Calculated properties

[LDA] Co2Fe (I4/mmm) (remark: doubtful: it includes the strain energy of another functional's geometry): formation energy per atom = 0.09 eV atom⁻¹
[PBE] MoHfV2S8 (#65): formation energy per atom = -0.81 eV atom⁻¹
[PBE] TiP (Fm-3m): formation energy per atom = -1.12 eV atom⁻¹; vs measured: TiP (hexagonal, P63/mmc): formation enthalpy = -283 kJ/mol (298 K)
[LAK] InYH6O6 (#174): formation energy per atom = -1.74 eV atom⁻¹
[MACE-MPA-0 (machine-learned potential)] Al4AsN3 (#8): formation energy per atom = -0.91 eV atom⁻¹
[revTPSS] ZnMg3Se4 (#156) (remark: doubtful: it includes the strain energy of another functional's geometry): formation energy per atom = -1.14 eV atom⁻¹
[r2SCAN+rVV10] NiCo2Nb (#123): formation energy per atom = -0.09 eV atom⁻¹
[PBEsol] AlGa2P2As (#156): formation energy per atom = -0.42 eV atom⁻¹
[rSCAN] NaCl-type sodium hydride: formation energy per atom = -0.28 eV atom⁻¹; vs measured: formation enthalpy = -13.6 kcal/mol (298 K)
[PBE] Zr2Sr2As3Cl3 (#38): formation energy per atom = -1.34 eV atom⁻¹
[PBE] Ti3HfSi4 (#31), Pmn21 configuration, 40% heteroatomic pairs: formation energy per atom = -0.77 eV atom⁻¹
[MACE-MPA-0 (machine-learned potential)] CoPdNi2Si8 (Cm): formation energy per atom = -0.35 eV atom⁻¹
[PBEsol] Si2ZrTiO8 (#25): formation energy per atom = -2.69 eV atom⁻¹
[PBE] VTi2HfO8 (#65) (remark: doubtful: it includes the strain energy of another functional's geometry): formation energy per atom = -2.98 eV atom⁻¹
[r2SCAN] Hf5B4N (#166): formation energy per atom = -0.83 eV atom⁻¹
[PET-MAD-S 1.6 (machine-learned potential)] Si3Ge3N8 (#6): formation energy per atom = -0.74 eV atom⁻¹
[RPBE] Ga2Fe (#123): formation energy per atom = -0.09 eV atom⁻¹
[LDA] Mo6Cu7 (R-3m): formation energy per atom = 0.18 eV atom⁻¹
[r2SCAN] inverse perovskite PbSr3O: formation energy per atom = -1.69 eV atom⁻¹
[PBEsol] GeSb2SeTe3 (#44): formation energy per atom = -0.05 eV atom⁻¹
[SevenNet-0 (machine-learned potential)] Sr2SO (#123): formation energy per atom = -2.24 eV atom⁻¹
[PBE+D3] InAuSSe (#160) (remark: doubtful: it includes the strain energy of another functional's geometry): formation energy per atom = -0.27 eV atom⁻¹
[PBE] GaAl2BN4 (Fmm2): formation energy per atom = -0.92 eV atom⁻¹
[r2SCAN] GeBi4Te7 (#164) (remark: doubtful: it includes the strain energy of another functional's geometry): formation energy per atom = -0.21 eV atom⁻¹; vs measured: formation enthalpy = -231.7 kJ/mol (powder, 298 K, EMF of concentration cells)
[r2SCAN+rVV10] CdSnS2 (P4mm): formation energy per atom = -0.41 eV atom⁻¹
[PBE] In4AuNi6Pd (#25): formation energy per atom = -0.06 eV atom⁻¹
[revPBE] Ti4VZr3Si8 (#25): formation energy per atom = -0.46 eV atom⁻¹
[PBEsol] Cu2Ba2PSb (#187): formation energy per atom = -0.70 eV atom⁻¹
[PBEsol] NiCo2Si6 (#15): formation energy per atom = -0.57 eV atom⁻¹
[LAK] B1 yttrium monophosphide: formation energy per atom = -1.81 eV atom⁻¹; vs measured: formation enthalpy = -73.7 kcal/mol (NaCl type)
[r2SCAN] Mg4Se3S5 (#1): formation energy per atom = -0.95 eV atom⁻¹
[SevenNet-0 (machine-learned potential)] 6H-GeC (P63mc), started as P63mc: formation energy per atom = 0.41 eV atom⁻¹